DFT results

1. Rb2CdSbH [P21/m], (010) surface, 9.4 Å film: PBEsol ionization potential 3.0 eV
2. TaAg2PO6 [C2/m, no. 12]: PBEsol density 6.502 g cm⁻³, mean nearest-neighbour (NN) spacing 1.772 Å, unit-cell parameter a 13.03 Å, b lattice parameter 6.493 Å, length of lattice vector c 6.337 Å, conventional unit-cell parameter β 94.07 deg
3. Ga7P6As [R3m, no. 160], neutral antisite Ga on the P sublattice (site 1 of 6), pure-element reservoirs, 42-atom supercell: r2SCAN+SOC (remark: doubtful: it includes the strain energy of another functional's geometry) defect formation energy 2.8 eV
4. WBa3O6 (010) [C2/m, no. 12], 9.1 Å thick film: HSE12 computed direct gap Eg,dir 3.745 eV
5. CaSe2O5 (001) [C2/c, no. 15], 5.4 Å thick film: HSE06 computed energy band gap 5.2 eV
6. Zn2PdBa (001) [Cmcm, no. 63], 3.8 Å thick film: HSE06 workfunction 3.4 eV
7. BaSi2 [R-3m]: HSEsol electronic DOS in a window of about ±0.4 eV centered on the Fermi energy 0.239 states/eV per atom
8. ZrIrGe [Pnma]: HSE06 enthalpy of formation -1.1 eV per atom
9. La3NiAl5 [P31m], Sn substituting for Al (9-fold site), 1 in 15: r²SCAN substitution energy E_sub -0.7 eV
10. thortveitite-type In2Ge2O7 [C2/m], Cr substituting for Ge, 1 in 8: PBEsol+U net spin magnetic moment per cell 1.999 Bohr magnetons, maximum local spin moment 1.988 Bohr magnetons
11. NiPtFe2 (10-10) [R-3m, no. 166], 6.0 Å thick film: PBEsol surface energy per unit area 2.3 J/m^2
12. ordered InP0.4Sb0.6 [Immm, no. 71]: PBEsol electronic DOS in a window of about ±0.2 eV centered on the Fermi energy 0.515 states/eV per atom, Hill shear modulus 20.25 GPa, VRH Young's modulus 54.83 GPa, Poisson's ratio (Hill) 0.354, polycrystalline longitudinal elastic wave velocity vl 3.635 km/s, isotropic aggregate VS 1.728 km/s
13. WAlO4 [P21/c], (010) surface, 6.8 Å film: PBEsol surface energy per unit area 1.1 J/m^2
14. Cu4Y4O4Se3S [I4mm, no. 107]: r2SCAN+rVV10 (remark: doubtful: it includes the strain energy of another functional's geometry) enthalpy of formation -2.2 eV per atom
15. ordered Hf0.5Zr0.5WC2 (010) [C2/m, no. 12], 7.9 Å thick film: HSE06 workfunction 3.6 eV
16. ZnMn2C [P63/mmc, no. 194]: LDA (remark: doubtful: it includes the strain energy of another functional's geometry) enthalpy of formation 0.0 eV per atom
17. alpha-cristobalite SiO2 [P41212], (101) surface, 12.3 Å film: HSE06 computed direct gap Eg,dir 7.334 eV; vs observed: bulk SiO2 (P42/mnm): optical gap 8.75 eV (single crystal, 290 K, optical absorption threshold)
18. Sn4Au2Pd (010) [C2/m, no. 12], 8.3 Å thick film: vdW-DF3-opt2 electronic DOS in a window of about ±0.2 eV centered on the Fermi energy 0.534 states/eV per atom
19. ZnCu2PdY4 (11-20) [R-3m, no. 166], 4.9 Å thick film: r²SCAN workfunction 3.2 eV
20. CsIO3 [Pmn21], (110) surface, 15.0 Å film: HSE12s ionization potential 6.7 eV
21. ordered Mg0.25Cd0.75S0.25Te0.75 (11-20) [R3m, no. 160], 8.9 Å thick film: r2SCAN+SOC (remark: doubtful: it includes the strain energy of another functional's geometry) surface energy per unit area 0.3 J/m^2
22. Al3Co4Ge [Pmmm, no. 47], Mn atom occupying a Co lattice site (next to 8 Al), sublattice concentration 1/16: HSE06 (remark: doubtful: it includes the strain energy of another functional's geometry) substitution energy E_sub 1.1 eV
23. Zn5Au [P-62m, no. 189]: r²SCAN cell volume per atom 15 A^3/atom
24. Pd4CoFe [P4/mmm, no. 123]: GAM electronic DOS in a window of about ±0.2 eV centered on the Fermi energy 0.911 states/eV per atom, spin polarization P close to the Fermi level -74.10 %, maximum local spin moment 3.209 Bohr magnetons
25. NbZr2Te6 [C2/m, no. 12], nanosheet, 2 ML: r2SCAN+D3(BJ) mean nearest-neighbour (NN) spacing 2.853 Å, thickness t measured between outermost atomic centres 10.66 Å, mean interlayer d-spacing 7.007 Å
26. ordered ScAs0.5Sb0.5 [P63/mmc, no. 194], Bi atom occupying a Sb lattice site, sublattice concentration 1/8: HSE06 (remark: doubtful: it includes the strain energy of another functional's geometry) substitution energy E_sub 0.6 eV
27. SrLaCu2Sb2 [P-3m1], (11-20) surface, 4.4 Å film: r²SCAN workfunction 3.2 eV
28. eulytine-type Bi4Ge3O12, Ag atom occupying a Ge lattice site, sublattice concentration 1/6: SevenNet-l3i5 (machine-learned potential) substitution energy E_sub 6.7 eV
29. ScCu2Si [Cmcm], (001) surface, 6.3 Å film: BEEF-vdW electronic DOS in a window of about ±0.2 eV centered on the Fermi energy 0.641 states/eV per atom
30. Y2Ge2Bi [P4/mbm, no. 127], Sb atom occupying a Bi lattice site, sublattice concentration 1/6: r²SCAN electronic DOS in a window of about ±0.4 eV centered on the Fermi energy 0.501 states/eV per atom
31. Fe2GeO5 [Cmcm, no. 63]: r2SCAN+rVV10 maximum local spin moment 3.998 Bohr magnetons
32. CuPt3Ca2 [R-3m, no. 166]: PBEsol incompressibility 133 GPa